| Crystal | Symmetry | System | Functional | Remark | Volume [Å³/atom] | measured |
|---|---|---|---|---|---|---|
| tetragonal SiRuGe | P4/nmm | - | PET-MAD-S 1.6 (machine-learned potential) | - | 15.1 | - |
| wurtzite ZnTe | - | +2.4% uniaxial strain parallel to [0001] | bond-order (force field) | - | 27.7 | unstrained ZnTe (P63mc): volume = 27.59 Å³/atom (diffraction) |
| hcp Zr | - | - | r2SCAN | - | 23.5 | volume = 23.28 Å³/atom (diffraction) |
| rhombohedral KO3Br | R3m | (0001) plane strained biaxially by +1.2% | PET-OMat-S (machine-learned potential) | doubtful: it relaxed to a cell whose proportions differ from the given one's by over 8% | 19.1 | unstrained KO3Br (R3m): volume = 16.95 Å³/atom (diffraction) |
| rutile IrO2 | - | at p = 1.5 GPa | PET-OMAD-S (machine-learned potential) | - | 10.5 | IrO2 (P42/mnm) at ambient pressure: volume = 10.68 Å³/atom (diffraction) |
| rocksalt TiC | - | at p = 6 GPa | MEAM (force field) | - | 10.5 | TiC (Fm-3m) at ambient pressure: volume = 10.13 Å³/atom (diffraction) |
| tetragonal NaMgAs | P4/nmm | - | LAK | - | 22.7 | volume = 23.26 Å³/atom (diffraction) |
| trigonal ordered Cd0.5Zn0.5S | P3m1 | - | PET-OMAD-S (machine-learned potential) | - | 21.9 | - |
| rhombohedral RbO3Br | R3m | (0001) plane strained biaxially by +1% | BLYP | doubtful: it relaxed to a cell whose proportions differ from the given one's by over 8% | 20.7 | - |
| Mg3Sb2 | P-3m1 | +1.5% biaxial strain in the (0001) plane | SevenNet-l3i5+D3(BJ) (machine-learned potential) | - | 26.0 | unstrained Mg3Sb2 (P-3m1): volume = 26.18 Å³/atom (diffraction) |
| rocksalt BaTe | Fm-3m | -0.75% uniaxial strain parallel to [001] | PET-MAD-S 1.6 (machine-learned potential) | - | 43.4 | unstrained BaTe (Fm-3m): volume = 42.62 Å³/atom (diffraction) |
| TiAl | P-3m1 | - | PBEsol | - | 16.4 | - |
| fcc Ir | Fm-3m | - | r2SCAN | - | 14.2 | volume = 14.15 Å³/atom (diffraction) |
| A15 V3Si | Pm-3n | at 6 GPa | PBE | - | 12.6 | V3Si (Pm-3n) at ambient pressure: volume = 13.30 Å³/atom (diffraction) |
| NiAs-type NiTe | P63/mmc | - | PBE | - | 19.0 | volume = 18.15 Å³/atom (diffraction) |
| tetragonal GaBAs2 | P-4m2 | - | MS2 | - | 17.8 | - |